Simulation summary

crystal & symmetry & case & functional & result & experiment \\
\hline
Pt$_3$SSe$_5$ & No. 156 & neutral selenium vacancy (site 1 of 5), cell size N$_{atoms}$ = 36 & optB88-vdW & density of states within about 0.4 eV of the Fermi level 0.269 states/eV per atom & - \\
CsKSe & F-43m & (110) surface, 8.5 Å film & revTPSS & calculated smallest direct gap 1.963 eV & - \\
NaI & Fm-3m & (001) surface, 12.8 Å film & TPSS & ionization potential 6.04 eV & NaI (Fm-3m): ionisation energy = 7.26 eV (photoelectric threshold) \\
cubic cadmium selenide & No. 216 & - & PBEsol0 & calculated band gap 2.02 eV & band gap = 1.7 eV (zincblende, 300 K) \\
rutile SnO2 & P42/mnm & (100) surface, 9.7 Å film & PBE+D3(BJ) & ionization potential 7.78 eV & SnO2 (P42/mnm): ionisation energy = 7.9 eV (valence band maximum relative to vacuum) \\
orthorhombic distrontium silicide & - & - & DFT-PBE & lattice constant a 8.129 Å; lattice constant b 5.151 Å; lattice constant c 9.607 Å; density 3.357 g/cm³; mean distance to the nearest neighbour 3.208 Å; shortest distance between two atoms 3.183 Å & a = 8.11, b = 5.15, c = 9.54 Å (diffraction, on the paper's own axes) \\
NaSbTeSe & P2/m & - & DFT-PBEsol & bulk modulus 34 GPa & - \\
B2 FeRh & Pm-3m & (110) surface, 4.3 Å film & DFT-PBE & density of states within about 0.2 eV of the Fermi level 0.749 states/eV per atom; spin polarisation near the Fermi level -50.11 %; largest spin moment on one atom 3.287 μB & - \\
As$_2$Ga$_3$Sb & No. 156 & (11-20) face, slab thickness = 6.3 Å & PET-MAD-S 1.6 (machine-learned potential) & surface energy 0.63 J/m2 & - \\
AuNa$_2$ & No. 140 & (101) face, slab thickness = 11.0 Å & DFT-PBEsol & mean distance to the nearest neighbour 2.891 Å; distance between the film's outermost nuclei 9.792 Å; shortest distance between two atoms 2.737 Å & - \\
LiZn & - & slab model of the (111) surface, roughly 14 angstroms thick & DFT-PBE & work function 4.07 eV & - \\
rutile vanadium dioxide & No. 136 & antimony incorporated on the vanadium sublattice, 1 out of 8 & DFT-PBEsol & lattice constant a 4.553 Å; lattice constant c 2.878 Å; mean distance from the doped site to its 6 nearest neighbours 1.989 Å; change in volume per atom 3.446 % & - \\